Computed values

formula; space group; case; functional; remark; result; observed
chalcopyrite GaLiTe2; I-42d; -; PET-OMat-S (machine-learned potential); -; "shear modulus (Hill average) 14.34 GPa; Young's modulus (Hill average) 36.51 GPa; elastic constant C11 39.93 GPa; elastic constant C12 18.69 GPa; elastic constant C13 20.94 GPa; elastic constant C33 40.12 GPa"; -
ordered Ta0.5Nb0.5Ga3; P4/mmm; -; PBEsol; -; energy of formation -0.31 eV per atom; -
ordered NiGe0.5Si0.5; Cm; -; PET-OMat-S (machine-learned potential); -; lowest optical phonon at the zone centre (negative if imaginary) 92.70 cm⁻¹; -
NbWO4; P21/c; at 4 GPa; SCAN; -; density of states within about 0.4 eV of the Fermi level 0.887 states/eV per atom; -
Pb2SnSe2Te; I4mm; -1.5% uniaxial strain along [100]; PBEsol; doubtful: the gap is so narrow that the bands may be crossed or inverted; calculated band gap 0.06 eV; -
AlB2-type B2Ti; P6/mmm; sheared by +2.25% between the [0001] and [1-100] axes; PBEsol; -; "density of states within about 0.2 eV of the Fermi level 0.125 states/eV per atom; energy relative to the unstrained cell 3.622 meV/atom; shear stress 6.149 GPa"; -
CdHgS4Zn2; Cm; -; AM05; without LO-TO splitting; top optical phonon 325 cm⁻¹; -
CdCl4Mn; -; two-dimensional (2D) nanosheet, uniaxial strain ε_yy = -2%, y in-plane and ⊥ shortest lattice vector; PBE+U; -; calculated band gap 3.75 eV; -
AlC2Nb4Ru; P-3m1; sheared by +4.5% between the [0001] and [11-20] axes; r2SCAN; -; "density of states within about 0.4 eV of the Fermi level 0.452 states/eV per atom; energy relative to the unstrained cell 6.553 meV/atom; shear stress 3.029 GPa"; -
CdSe; Fm-3m; -; RPBE; -; volume 24.7 Å³ per atom; CdSe (P63mc): volume 28.05 Å³/atom (diffraction)
CHfNZr; P3m1; -; PBEsol; -; lowest optical phonon at the zone centre (negative if imaginary) 164.8 cm⁻¹; -
GaGeHSr; P3m1; -; PBE; -; "lattice constant a 4.262 Å; lattice constant c 5.029 Å; density 4.848 g/cm³"; -